Computed values

Crystal; Space group; Method; Result; measured
palladium cobaltate delafossite; -; PBEsol; "ratio of the largest to the smallest principal resistivity 233.21; ρel-ph (T = 300 K, lowest-resistivity direction) 3.01 μΩ·cm; electron momentum relaxation time at 300 K (Drude model) 83.7 fs; ħω_p (PBEsol) 3.60 eV; resistivity due to phonon scattering at 77 K, calculated with Ziman's formula 0.60 μΩ·cm; temperature coefficient of the phonon-limited resistivity at 300 K 0.38 % per K"; plasma energy = 4.13 eV (in the basal plane, at 295 K, from the optical conductivity, on a single crystal)
LaNi; Cmcm; PBEsol; "ratio of the largest to the smallest principal resistivity 2.36; ρel-ph (T = 300 K, lowest-resistivity direction) 25.58 μΩ·cm; resistivity of a square wire of width 8 nm at 300 K 33.0 μΩ·cm"; -
calcium nickel phosphide (CaNi2P2); I4/mmm; PBEsol; "ratio of the largest to the smallest principal resistivity 2.00; ρel-ph (T = 300 K, lowest-resistivity direction) 8.31 μΩ·cm; resistivity of a square wire of width 8 nm at 300 K 18.6 μΩ·cm"; -
Th2Tl intermetallic; I4/mcm; PBEsol; "ratio of the largest to the smallest principal resistivity 1.62; ρel-ph (T = 300 K, lowest-resistivity direction) 29.95 μΩ·cm; resistivity of a square wire of width 8 nm at 300 K 43.2 μΩ·cm; electron momentum relaxation time at 300 K (Drude model) 9.1 fs; ħω_p (PBEsol) 3.65 eV; resistivity due to phonon scattering at 77 K, calculated with Ziman's formula 9.20 μΩ·cm"; -
nickel cadmium indium sulfide (Ni3CdInS2); R-3m; PBEsol; "ratio of the largest to the smallest principal resistivity 1.57; ρel-ph (T = 300 K, lowest-resistivity direction) 19.24 μΩ·cm; resistivity of a square wire of width 8 nm at 300 K 39.4 μΩ·cm"; -
NaCl-type lutetium monoselenide; -; PBEsol; "ratio of the largest to the smallest principal resistivity 1.00; ρel-ph (T = 300 K, lowest-resistivity direction) 34.02 μΩ·cm; resistivity of a square wire of width 8 nm at 300 K 41.9 μΩ·cm; electron momentum relaxation time at 300 K (Drude model) 3.1 fs; ħω_p (PBEsol) 6.85 eV; resistivity due to phonon scattering at 77 K, calculated with Ziman's formula 7.77 μΩ·cm"; -